First-principles data

HSE06 run on MgMoO4 (I41/amd, tetragonal) finished: high-frequency dielectric constant = 3.29, refractive index n = 1.81, birefringence magnitude = 0.039, R (below Eg) = 0.084, electronic polarizability αe = 7.76 Å³ per formula unit [measured: MgMoO4 (C2/m): refractive index 1.82 (powder, at 589 nm, least principal value, grain immersion in white light)]
r2SCAN+rVV10 run on BaGa2Te4 (Cccm, orthorhombic), 600 K finished: median group speed of heat-carrying modes in the direction of best heat conduction = 1.2 km/s, median lifetime of heat-carrying phonons along the direction of highest thermal conductivity = 7.7 ps
r2SCAN+U and HSE06 run on MnFe(PO4)2 (P21/m, monoclinic) finished: εs = 10
r²SCAN run on CaAl2SiO6 (C2, monoclinic) finished: Fröhlich coupling constant α for electrons = 1.99, stabilisation energy of the electron polaron = 167 meV, e⁻ polaron eff. mass = 0.66 m₀, averaged LO-phonon energy ELO = 81 meV
r²SCAN run on Zr2InN MAX phase, 300 K finished: third- to second-order force ratio F3/F2 in percent at classical thermal displacements = 14, percent of heat-carrying phonon scattering due to four-phonon processes = 7, off-diagonal contribution to lattice thermal conductivity in percent = 0.00
r2SCAN+U run on GdTiO3 (Pnma, orthorhombic) finished: gravimetric heat capacity (T = 300 K) = 0.401 J/(g K)
r²SCAN run on Ba5Nb4O15 (P-3m1) finished: percent change in lattice parameter a per 1% change in volume = 0.29, relative change in cell parameter c (%) for a relative volume change of 1% = 0.43
r2SCAN+U run on inverse spinel NiFe2O4 (Imma, orthorhombic) finished: max. phonon frequency = 701 1/cm, average phonon frequency ⟨ω⟩ = 363 1/cm, first-moment Debye temperature = 696 K, maximum phonon gap width Δω_max = 31 1/cm, vibrational zero-point energy = 67.5 meV per atom, cv at 298 K = 0.570 J/(g K)